Simulation summary

Calculations on O1-nickel(IV) oxide (P-3m1, #164) with DFT (LDA) (remark: doubtful: it relaxed to a cell whose proportions differ from the given one's by over 8%) yield an average volume per atom of 9.0 Å3/atom.
With DFT-r2SCAN, we obtain for VCrFe$_4$Pt$_{18}$ (I4/mmm, #139) (-2.4% (001) biaxial strain) (remark: not the ground state) an average volume per atom of 14.4 Å3/atom.
Calculations on C6H18Si2S (C2/c) with rVV10 yield an average volume per atom of 9.9 Å3/atom. Experiment gives C6H18Si2S (C2/c) a volume of 10.43 Å³/atom (100 K, diffraction).
Calculations on Al8C2S7O (Cm) (+1.5% biaxial strain in the (010) plane) with DFT-HSE06 yield an average volume per atom of 19.0 Å3/atom.
With DFT-PBEsol, we obtain for CaAuF$_5$ (P-1, #2) an average volume per atom of 17.5 Å3/atom.
Calculations on MgZn$_5$S$_3$Te$_3$ (P3m1, #156) with DFT-PBEsol yield an average volume per atom of 24.1 Å3/atom.
With rev-vdW-DF2, we obtain for ordered Sb$_2$AsTe$_{0.5}$S$_{1.5}$ (Cm, #8) an average volume per atom of 25.9 Å3/atom.
With DFT-PBEsol, we obtain for AcLaTl$_2$Te$_3$Se (C2/m, #12) (Cm-ordered, unlike-pair fraction 42%) an average volume per atom of 36.0 Å3/atom.